compound; space group; system; method; theoretical energy gap [eV]; experiment
MgZnO2; P-3m1; +2.4% uniaxial strain along [11-20], other dimensions held; HSE06@PBE; 3.62; MgZnO2 (alloy, P63mc): band gap 4.5 eV (film)
monoclinic Al3 Ga2 N6 Sc1; C2/m, monoclinic; -; PBE0; 5.05; -
tetragonal ordered Sn0.125Si0.375Ge0.5; I-42m, tetragonal; +1.2% shear strain between [001] and [110]; HSE06@PBE; 0.95; -
trigonal Bi1 In1 S2; P3m1, trigonal; -; DFT (LDA); 0.96; -
monoclinic Cd2 S3 Zn1; C2, monoclinic; -; HSE06@PBE; 2.37; -
moschelite (HgI); -; +1.5% uniaxial strain along [100], other dimensions held; HSE06@PBE; 2.26; HgI (I4/mmm): band gap 2.37 eV (at 300 K, by optical absorption, on a single crystal)
trigonal Ge3 O9 Sn2 Zr1; P-3m1, trigonal; -; DFT (r2SCAN); 2.69; -
B20 CoGe; P213, cubic; -; rev-vdW-DF2; 0.00; band gap 0 eV (metallic, no gap)
rhombohedral ordered Ga0.6In0.4N; R-3m, rhombohedral; -; DFT (r2SCAN); 1.04; Ga0.6In0.4N (alloy, P63mc): band gap 2.05 eV (film, optical transmission)
hexagonal Re1 S2 Ta1 Te2; P-6m2, hexagonal; -; revPBE; 0.00; -
cubic BaZrO3; Pm-3m, cubic; -0.8% biaxial strain in the (110) plane; DFT-PBE; 3.09; unstrained BaZrO3 (Pm-3m): band gap 5.1 eV (powder, UV-vis diffuse reflectance)
trigonal Ba1 Bi2 Mg2; P-3m1, trigonal; +2.4% uniaxial strain along [0001], other dimensions held; GLLB-SC; 1.49; -